Computed values

Calculations on orthorhombic Y<sub>2</sub>PtGe (Pmn2<sub>1</sub>, no. 31) with r²SCAN yield a mean atomic volume of 22.7 A^3/atom.

Calculations on monoclinic CuI (P2<sub>1</sub>/m, no. 11) with r2SCAN+rVV10 yield a mean atomic volume of 26.3 A^3/atom. When CuI (F-43m) is measured, the volume is 29.08 Å³/atom (diffraction).

Calculations on ThMnSiH (P4/nmm) with r²SCAN yield a mean atomic volume of 15.9 A^3/atom.

With r2SCAN+rVV10, we obtain for monoclinic AgBi<sub>2</sub>Te<sub>4</sub> (C2/m, no. 12) a mean atomic volume of 31.6 A^3/atom.

With r²SCAN, we obtain for monoclinic Ca<sub>3</sub>ZrO<sub>5</sub> (C2/m, no. 12) a mean atomic volume of 14.7 A^3/atom.

With r2SCAN+U, we obtain for KSrTiOsO6 (F-43m) a mean atomic volume of 11.9 A^3/atom.

Calculations on triclinic Li<sub>2</sub>IrTeSe<sub>5</sub> (P1, no. 1) with r²SCAN yield a mean atomic volume of 23.7 A^3/atom.

With r²SCAN, we obtain for orthorhombic TmCrGe (Cmcm, no. 63) a mean atomic volume of 19.4 A^3/atom.